DFT results

BiSbSeTe2, sheet, +3% biaxial strain in its plane; PBEsol; calculated band gap: 0.42 eV
ReNbTe4 (space group P3m1), at 1.5 GPa; LDA; calculated band gap: 0.00 eV
TiSi2O6 (space group C2), -1% biaxial strain in the (100) plane; HSE06+D3(BJ)-ATM; calculated band gap: 6.13 eV
ZrSiO4 (space group F-43m); B3LYP; calculated band gap: 6.64 eV; vs experiment: ZrSiO4 (body-centred tetragonal, I41/amd): band gap 6.5 eV (approximate)
Ru2CoNiAl4 (space group R-3m), +3.6% uniaxial strain along [0001], other dimensions held; PBEsol; calculated band gap: 0.00 eV
TiTa8AlC6 (space group P-6m2), -3% uniaxial strain along [11-20]; PBE; calculated band gap: 0.00 eV
In3PSb2 (space group Imm2); revPBE+D3; calculated band gap: 0.00 eV
NiAl2 (space group I4/mmm); LDA; calculated band gap: 0.00 eV
sodium metaphosphate (space group R3m), on the lattice of AgPO3; HSE06@PBE; calculated band gap: 4.56 eV
GeInSbTe4, free-standing 2D crystal; HSE06; calculated band gap: 0.76 eV
β-indium(II) selenide (space group P63/mmc), -1.5% biaxial strain in the (0001) plane; HSE06@PBE; calculated band gap: 1.27 eV; vs experiment: InSe (P63/mmc): band gap 1.34 eV (as the energy of the lowest free exciton, at 17 K, by optical absorption, on a single crystal)
hexagonal tungsten monocarbide (space group P-6m2), on the lattice of WN; LAK; calculated band gap: 0.00 eV; vs experiment: unstrained WC (P-6m2): band gap 0 eV (a metal, no gap)
B4 magnesia; PBEsol; calculated band gap: 3.37 eV; vs experiment: MgO (Fm-3m): band gap 7.8 eV (direct)
ordered Hf0.25Zr0.5Ti0.25O2 (space group Cm), -0.75% biaxial strain in the (010) plane; PBE; calculated band gap: 2.88 eV
MnNiB2P2 (space group Pm); PBE; calculated band gap: 0.00 eV
NbSbBr (space group P3m1), -1% biaxial strain in the (0001) plane; vdW-DF-cx; calculated band gap: 0.00 eV
Cu2O (space group Pn-3m), +4.5% biaxial strain in the (001) plane; GW (G₀W₀@LDA); calculated band gap: 1.10 eV; vs experiment: unstrained Cu2O (cuprite, Pn-3m): band gap 2.17 eV (single crystal, 1.2 K, optical absorption)
AlB7N8 (space group Pmm2), at 1 GPa; HSE06@PBE; calculated band gap: 3.54 eV
ordered SnS1.4Se0.6 (space group P3m1), P3m1 order with 20% unlike pairs; PBEsol0; calculated band gap: 2.12 eV; vs experiment: SnS1.4Se0.6 (alloy, P-3m1): band gap 1.65 eV (300 K, optical absorption)
TiNbCo6 (space group P4/mmm); SCAN; calculated band gap: 0.00 eV
Mg2Zn2Si4P3N5 (space group P1), -2% uniaxial strain along [100]; PBE; calculated band gap: 1.56 eV
CoAg2Ni (space group Pmm2), at 12 GPa; SCAN; calculated band gap: 0.00 eV
Zr3Au (space group Pm-3n), on the lattice of Ta3Au; PBEsol; calculated band gap: 0.00 eV; vs experiment: unstrained Zr3Au (Pm-3n): band gap 0 eV (a metal, no gap)
InAl2N3 (space group P3m1), +3% uniaxial strain along [11-20]; PBE0; calculated band gap: 2.84 eV